Simulation summary

Task: estimate the DFT-r2SCAN result for Sr2Fe2Ge2N in C2/m.
Answer: average volume per atom 19.6 Å³ per atom

As measured, Zn2V2O7 (C2/m) has a volume of 12.71 Å³/atom (diffraction).
Task: estimate the DFT-r2SCAN result for α-Zn2V2O7 in C2/c.
Answer: average volume per atom 13.2 Å³ per atom

Q: What does DFT-r2SCAN give for spinel Ni2GeO4?
A: The average volume per atom is 9.9 Å³ per atom.

Task: estimate the r²SCAN+rVV10 result for MnGe2Te4 in R-3m, No. 166.
Answer: average volume per atom 27.1 Å³ per atom

Task: estimate the DFT-r2SCAN result for In2AlAs3 in I-4m2, No. 119.
Answer: average volume per atom 26.4 Å³ per atom

In experiments on InS (Pnnm), the volume is 23.29 Å³/atom (diffraction).
Q: What does DFT-r2SCAN give for InS in Pnnm, No. 58?
A: The average volume per atom is 24.9 Å³ per atom.

Q: What does r²SCAN+rVV10 give for Ti3GeO8 in C222, No. 21?
A: The average volume per atom is 11.1 Å³ per atom.

Q: What does DFT-r2SCAN give for Ni4Pb3Sn in Pmmn, No. 59?
A: The average volume per atom is 18.2 Å³ per atom.